formula & space group & method & remark & ω$_{max}$(Γ) [1/cm] & experiment \\
\hline
Ba$_4$Hf$_3$O$_{10}$ & I4/mmm & DFT-r2SCAN & without LO-TO splitting & 709 & - \\
Ag2BiO3 & Pnn2 & DFT-r2SCAN & without LO-TO splitting & 508 & - \\
inverse spinel MgIn$_2$O$_4$ & Imma & r2SCAN+rVV10 & without LO-TO splitting & 673 & - \\
Ca2Sn3O8 & C2/m & r2SCANh & without LO-TO splitting & 643 & - \\
KBrO$_4$ & I4$_1$/a & DFT-HSE06 & without LO-TO splitting & 937 & - \\
CuAu-ordered GaSb$_{0.5}$As$_{0.5}$ & P$\bar{4}$m2 & HSEsol & without LO-TO splitting & 254 & - \\
ordered Hg$_{0.2}$Cd$_{0.8}$Te & I$\bar{4}$ & DFT-r2SCAN & without LO-TO splitting & 150 & - \\
Pb4Zr3TiO12 & Pm & r2SCANh & without LO-TO splitting & 785 & - \\
Ag$_2$CdSiTe$_3$Se & Cm & r2SCAN+rVV10 & without LO-TO splitting & 380 & - \\
LaNbO3(TeO3) & P-1 & DFT-HSE06 & without LO-TO splitting & 923 & - \\
double perovskite Sr$_2$AlTaO$_6$ & Fm$\bar{3}$m & DFT-r2SCAN & without LO-TO splitting & 868 & - \\
Na$_3$HfTaSi$_3$O$_{12}$ & Cc & DFT-HSE06 & without LO-TO splitting & 1142 & - \\
α-Ga$_2$O$_3$ & - & r2SCANh & without LO-TO splitting & 716 & Ga2O3 (corundum, R-3c): highest zone-centre phonon = 686.7 cm⁻¹ (film, Raman scattering) \\
LuBiO$_3$ & R3c & r2SCANh & without LO-TO splitting & 648 & - \\
GeSi2O6 & C2/c & DFT-r2SCAN & without LO-TO splitting & 1153 & - \\
CdSiP$_2$ chalcopyrite & - & DFT-HSE06 & without LO-TO splitting & 490 & - \\
MgTi$_2$O$_2$(PO$_4$)$_2$ & P2$_1$/c & r2SCAN0 & without LO-TO splitting & 1206 & - \\
BaTa$_2$O$_6$ & Pbam & DFT-HSE06 & without LO-TO splitting & 854 & - \\
kambaldaite (NaNi$_4$(CO$_3$)$_3$(OH)$_3$·3H$_2$O) & - & r2SCAN+U & without LO-TO splitting & 3732 & - \\
kuksite (Pb$_3$Zn$_3$(TeO$_6$)(PO$_4$)$_2$) & - & r2SCANh & without LO-TO splitting & 1083 & - \\
InP$_3$O$_9$ & Cc & DFT-r2SCAN & without LO-TO splitting & 1328 & - \\
Sr$_2$HfO$_4$ & P4$_2$/ncm & PBE0 & without LO-TO splitting & 820 & - \\
Ruddlesden-Popper Ba$_2$ZrO$_4$ & I4/mmm & r2SCANh & without LO-TO splitting & 541 & - \\
Ca4AsCl5 & Cmmm & r2SCANh & without LO-TO splitting & 282 & - \\
Sc2TeO6 & P321 & r2SCANh & without LO-TO splitting & 800 & - \\
Zn3BeTe4 & P-43m & r2SCAN+rVV10 & without LO-TO splitting & 417 & - \\
Sm$_3$GaS$_6$ & Cmc2$_1$ & DFT-r2SCAN & without LO-TO splitting & 366 & - \\
ordered Sr$_{0.75}$Ca$_{0.25}$O & Pm$\bar{3}$m & DFT-r2SCAN & without LO-TO splitting & 348 & - \\
InSbTe$_3$ & R3m & HSEsol & without LO-TO splitting & 175 & - \\
BiAl(BO3)2 & C2 & PBE0 & without LO-TO splitting & 1473 & - \\
monoclinic Dy2O3 & C2/m & r2SCAN0 & without LO-TO splitting & 639 & Dy2O3 (Ia-3): highest zone-centre phonon = 589 cm⁻¹ (powder, Raman) \\
ordered Cd$_{0.25}$Zn$_{0.75}$Se & P$\bar{4}$3m & r2SCAN+rVV10 & without LO-TO splitting & 212 & - \\